{"formula": "titanium vanadium silicide Ti3VSi4", "sg": "Pmmm", "case": "biaxially strained by -1.5% in the (010) plane", "xc": "MACE-MPA-0 (machine-learned potential)", "atomic volume [Å3/atom]": 14.0}
{"formula": "zinc selenate (ZnSeO4)", "sg": "P2/c", "xc": "GGA-PBEsol", "computed band gap [eV]": 0.24}
{"formula": "lead zirconium ruthenium oxide Pb2ZrRuO6", "sg": "P4/mmm", "xc": "LAK", "density of states within about 0.2 eV of the Fermi energy [states/eV per atom]": 0.221, "spin polarization ratio near the Fermi energy [%]": -89.07}
{"formula": "indium gallium selenide In5GaSe6", "case": "two-dimensional structure, biaxial strain ε_∥ = +1.5%", "xc": "GGA-PBEsol", "strain energy per atom [meV/atom]": 3.244, "average in-plane stress (tensile positive) [N/m]": 1.031}
{"formula": "ordered In0.5Al0.5N", "sg": "P3m1", "case": "+2.25% strain along the [1-100] axis, no transverse cell relaxation", "xc": "GGA-PBEsol", "remark": "doubtful", "static relative permittivity": 11.4}
{"formula": "terbium rhodium silicide TbRhSi3", "sg": "I4mm", "xc": "GGA-PBEsol", "magnetic moment [μB per atom]": 1.16}
{"formula": "pyrochlore cadmium pyroantimonate", "case": "+1% [001] uniaxial strain", "xc": "GGA-PBEsol", "remark": "doubtful: the differences between the cells may be largely numerical noise or rounding", "m_h* (harmonic average over directions) [m_e]": 2.752}
{"formula": "ordered PbS0.5Se0.5", "sg": "R-3m", "xc": "PW91", "computed E_g (direct) [eV]": 0.462, "experimental value": "PbS0.5Se0.5 (alloy, Fm-3m): band gap = 0.33 eV (300 K)"}
{"formula": "copper (Cu)", "sg": "Fm-3m", "case": "biaxially strained by +2% in the (001) plane", "xc": "GGA-PBE", "avg. Fermi velocity v_F [10⁵ m/s]": 10.84, "strain energy per atom [meV/atom]": 3.402, "average of the two in-plane principal stresses (tension taken as positive) [GPa]": 2.150}
{"formula": "hexagonal lanthanum bromide", "xc": "GGA-PBE", "static relative permittivity": 10.6}
{"formula": "yttrium indium aluminum nitride YInAl2N4", "sg": "Pmm2", "xc": "PET-MAD-S 1.6+D3(BJ) (machine-learned potential)", "atomic volume [Å3/atom]": 10.9}
{"formula": "W2Co2CS", "sg": "Pmn21", "case": "+1% uniaxial strain along [010]", "xc": "GGA-PBE", "a [Å]": 3.878, "cell parameter along the b axis [Å]": 5.292, "c lattice constant [Å]": 6.723, "calculated density [g/cm3]": 12.75, "⟨d_NN⟩ [Å]": 2.042, "d_min(Co–first shell) [Å]": 1.920}
{"formula": "TaVSe5", "sg": "Cmcm", "case": "at 6 GPa", "xc": "GGA-PBEsol", "computed band gap [eV]": 0.00}
{"formula": "manganese(II) iodide (MnI2)", "case": "two-dimensional structure, +2% uniaxial strain along the shortest lattice vector", "xc": "MS2", "highest spin magnetic moment among all atomic sites [Bohr magnetons]": 4.430}
{"formula": "tungsten disulfide (WS2)", "sg": "P6_3/mmc", "case": "+0.75% [1-100] uniaxial strain", "xc": "PET-OMat-S+D3(BJ) (machine-learned potential)", "atomic volume [Å3/atom]": 17.7, "experimental value": "unstrained WS2 (P63/mmc): volume = 17.68 Å³/atom (diffraction)"}
{"formula": "open-framework silicon (Si24)", "sg": "Cmcm", "xc": "GGA-PBE", "ΔE (vs. I-43m phase) [meV/atom]": 8.95}